At the r2SCAN meta-GGA level, orthorhombic Rb2Ni3S4 (space group Fmmm, orthorhombic) shows a phonon cut-off frequency ν_max of 379 1/cm, a DOS-weighted average phonon frequency ω_av of 201 1/cm, a Θ_D from the first moment of the phonon DOS of 386 K, a largest gap in the vibrational density of states (VDOS) of 16 1/cm, a zero-point energy of 37.4 meV atom⁻¹ and a heat capacity per unit mass at constant volume and 298 K of 0.428 J g⁻¹ K⁻¹.

At the r2SCAN+rVV10 level, monoclinic Ba2CaAl2P4 (space group C2/m, monoclinic) shows a phonon cut-off frequency ν_max of 470 1/cm, a highest zone-centre LO frequency of 470 1/cm, a DOS-weighted average phonon frequency ω_av of 211 1/cm, a Θ_D from the first moment of the phonon DOS of 404 K, a largest gap in the vibrational density of states (VDOS) of 25 1/cm and a zero-point energy of 39.2 meV atom⁻¹.

According to r2SCAN meta-GGA, Cu4TiS4 (space group I-42m) has a phonon cut-off frequency ν_max of 455 1/cm, a highest zone-centre LO frequency of 455 1/cm, a DOS-weighted average phonon frequency ω_av of 209 1/cm, a Θ_D from the first moment of the phonon DOS of 400 K, a largest gap in the vibrational density of states (VDOS) of 106 1/cm and a zero-point energy of 38.8 meV atom⁻¹.

At the r2SCAN meta-GGA level, orthorhombic CaAg2 (space group Imma, orthorhombic) shows a phonon cut-off frequency ν_max of 193 1/cm, a DOS-weighted average phonon frequency ω_av of 110 1/cm, a Θ_D from the first moment of the phonon DOS of 211 K, a largest gap in the vibrational density of states (VDOS) of 0 1/cm, a zero-point energy of 20.4 meV atom⁻¹ and a heat capacity per unit mass at constant volume and 298 K of 0.285 J g⁻¹ K⁻¹.

According to r2SCAN+U, rhombohedral Li2Ni3AsO8 (space group R-3, rhombohedral) has a phonon cut-off frequency ν_max of 680 1/cm, a highest zone-centre LO frequency of 676 1/cm, a DOS-weighted average phonon frequency ω_av of 430 1/cm, a Θ_D from the first moment of the phonon DOS of 825 K, a largest gap in the vibrational density of states (VDOS) of 0 1/cm and a zero-point energy of 79.9 meV atom⁻¹.

According to r2SCAN meta-GGA, YNi3 (space group R-3m) has a phonon cut-off frequency ν_max of 302 1/cm, a DOS-weighted average phonon frequency ω_av of 173 1/cm, a Θ_D from the first moment of the phonon DOS of 333 K, a largest gap in the vibrational density of states (VDOS) of 0 1/cm, a zero-point energy of 32.2 meV atom⁻¹ and a heat capacity per unit mass at constant volume and 298 K of 0.353 J g⁻¹ K⁻¹.

According to r2SCAN meta-GGA, hexagonal close-packed zinc has a phonon cut-off frequency ν_max of 222 1/cm, a DOS-weighted average phonon frequency ω_av of 125 1/cm, a Θ_D from the first moment of the phonon DOS of 239 K, a largest gap in the vibrational density of states (VDOS) of 0 1/cm, a zero-point energy of 23.2 meV atom⁻¹ and a heat capacity per unit mass at constant volume and 298 K of 0.369 J g⁻¹ K⁻¹. In the lab, it shows a Debye temperature of 305 K (from elastic constants, from sound speed).

According to r2SCAN meta-GGA, orthorhombic AgAlS2 (silver aluminium sulfide) (space group Pna2_1, orthorhombic) has a phonon cut-off frequency ν_max of 496 1/cm, a highest zone-centre LO frequency of 496 1/cm, a DOS-weighted average phonon frequency ω_av of 230 1/cm, a Θ_D from the first moment of the phonon DOS of 441 K, a largest gap in the vibrational density of states (VDOS) of 39 1/cm and a zero-point energy of 42.7 meV atom⁻¹.

According to r2SCAN+rVV10, BaCdS2 (space group Pnma) has a phonon cut-off frequency ν_max of 319 1/cm, a highest zone-centre LO frequency of 319 1/cm, a DOS-weighted average phonon frequency ω_av of 148 1/cm, a Θ_D from the first moment of the phonon DOS of 284 K, a largest gap in the vibrational density of states (VDOS) of 0 1/cm and a zero-point energy of 27.5 meV atom⁻¹.

At the r2SCAN meta-GGA level, cubic Na4Ga3Ge3O12Br (space group P-43n, cubic) shows a phonon cut-off frequency ν_max of 882 1/cm, a DOS-weighted average phonon frequency ω_av of 355 1/cm, a Θ_D from the first moment of the phonon DOS of 681 K, a largest gap in the vibrational density of states (VDOS) of 179 1/cm, a zero-point energy of 66.1 meV atom⁻¹ and a heat capacity per unit mass at constant volume and 298 K of 0.553 J g⁻¹ K⁻¹.

According to r2SCAN meta-GGA, orthorhombic Ca3MnN3 (space group Cmcm, orthorhombic) has a phonon cut-off frequency ν_max of 795 1/cm, a highest zone-centre LO frequency of 788 1/cm, a DOS-weighted average phonon frequency ω_av of 322 1/cm, a Θ_D from the first moment of the phonon DOS of 619 K, a largest gap in the vibrational density of states (VDOS) of 164 1/cm and a zero-point energy of 60.0 meV atom⁻¹.

According to r2SCAN meta-GGA, hexagonal Ba3MgPt2O9 (space group P6_3/mmc, hexagonal) (remark: may be too low, without LO-TO splitting) has a phonon cut-off frequency ν_max of 722 1/cm.

At the r2SCAN+rVV10 level, Ba3Al2As4 (space group Pnma) shows a phonon cut-off frequency ν_max of 377 1/cm, a DOS-weighted average phonon frequency ω_av of 150 1/cm, a Θ_D from the first moment of the phonon DOS of 289 K, a largest gap in the vibrational density of states (VDOS) of 46 1/cm, a zero-point energy of 28.0 meV atom⁻¹ and a heat capacity per unit mass at constant volume and 298 K of 0.277 J g⁻¹ K⁻¹.

At the r2SCAN+rVV10 level, monoclinic PtSe4 (space group P2_1/c, monoclinic) (remark: may be too low, without LO-TO splitting) shows a phonon cut-off frequency ν_max of 262 1/cm.

At the r2SCAN meta-GGA level, monoclinic MnFeOTe (space group P2_1/m, monoclinic) shows a phonon cut-off frequency ν_max of 546 1/cm, a DOS-weighted average phonon frequency ω_av of 214 1/cm, a Θ_D from the first moment of the phonon DOS of 410 K, a largest gap in the vibrational density of states (VDOS) of 122 1/cm, a zero-point energy of 39.8 meV atom⁻¹ and a heat capacity per unit mass at constant volume and 298 K of 0.349 J g⁻¹ K⁻¹.

According to r2SCAN meta-GGA, tetragonal YCo2Si2 (space group I4/mmm, tetragonal) has a phonon cut-off frequency ν_max of 410 1/cm, a DOS-weighted average phonon frequency ω_av of 265 1/cm, a Θ_D from the first moment of the phonon DOS of 509 K, a largest gap in the vibrational density of states (VDOS) of 92 1/cm, a zero-point energy of 49.3 meV atom⁻¹ and a heat capacity per unit mass at constant volume and 298 K of 0.409 J g⁻¹ K⁻¹.

According to r2SCAN meta-GGA, rhombohedral MnSc2ZrS6 (space group R3, rhombohedral) has a phonon cut-off frequency ν_max of 387 1/cm, a highest zone-centre LO frequency of 377 1/cm, a DOS-weighted average phonon frequency ω_av of 207 1/cm, a Θ_D from the first moment of the phonon DOS of 398 K, a largest gap in the vibrational density of states (VDOS) of 0 1/cm and a zero-point energy of 38.5 meV atom⁻¹.

At the r2SCAN meta-GGA level, monoclinic RuAsP (space group P2/m, monoclinic) shows a phonon cut-off frequency ν_max of 444 1/cm, a DOS-weighted average phonon frequency ω_av of 253 1/cm, a Θ_D from the first moment of the phonon DOS of 486 K, a largest gap in the vibrational density of states (VDOS) of 0 1/cm, a zero-point energy of 47.1 meV atom⁻¹ and a heat capacity per unit mass at constant volume and 298 K of 0.317 J g⁻¹ K⁻¹.

At the r2SCAN meta-GGA level, trigonal Pr2O2Se (praseodymium oxyselenide) (space group P-3m1, trigonal) shows a phonon cut-off frequency ν_max of 528 1/cm, a highest zone-centre LO frequency of 527 1/cm, a DOS-weighted average phonon frequency ω_av of 233 1/cm, a Θ_D from the first moment of the phonon DOS of 447 K, a largest gap in the vibrational density of states (VDOS) of 41 1/cm and a zero-point energy of 43.3 meV atom⁻¹.

According to r2SCAN+rVV10, cubic Cd3BeSe4 (space group P-43m, cubic) has a phonon cut-off frequency ν_max of 446 1/cm, a highest zone-centre LO frequency of 446 1/cm, a DOS-weighted average phonon frequency ω_av of 166 1/cm, a Θ_D from the first moment of the phonon DOS of 318 K, a largest gap in the vibrational density of states (VDOS) of 199 1/cm and a zero-point energy of 30.8 meV atom⁻¹.

According to r2SCAN+rVV10, rhombohedral TaS2 (tantalum(IV) sulfide) (space group R-3m, rhombohedral) has a phonon cut-off frequency ν_max of 386 1/cm, a DOS-weighted average phonon frequency ω_av of 234 1/cm, a Θ_D from the first moment of the phonon DOS of 450 K, a largest gap in the vibrational density of states (VDOS) of 101 1/cm, a zero-point energy of 43.6 meV atom⁻¹ and a heat capacity per unit mass at constant volume and 298 K of 0.270 J g⁻¹ K⁻¹. When TaS2 (2H, CDW state, P63/mmc) is measured, the Debye temperature is 249 K (single crystal, calorimetric, low-temperature specific heat).

According to r2SCAN meta-GGA, cubic Ba2BN2Cl (space group I4_132, cubic) has a phonon cut-off frequency ν_max of 1745 1/cm and a highest zone-centre LO frequency of 1745 1/cm.

At the r2SCAN meta-GGA level, monoclinic Li2SnS3 (space group C2/c, monoclinic) shows a phonon cut-off frequency ν_max of 384 1/cm, a DOS-weighted average phonon frequency ω_av of 208 1/cm, a Θ_D from the first moment of the phonon DOS of 398 K, a largest gap in the vibrational density of states (VDOS) of 0 1/cm, a zero-point energy of 38.6 meV atom⁻¹ and a heat capacity per unit mass at constant volume and 298 K of 0.596 J g⁻¹ K⁻¹.

At the r2SCAN meta-GGA level, tetragonal Mg2B25 (space group P-4n2, tetragonal) (remark: may be too low, without LO-TO splitting) shows a phonon cut-off frequency ν_max of 1123 1/cm.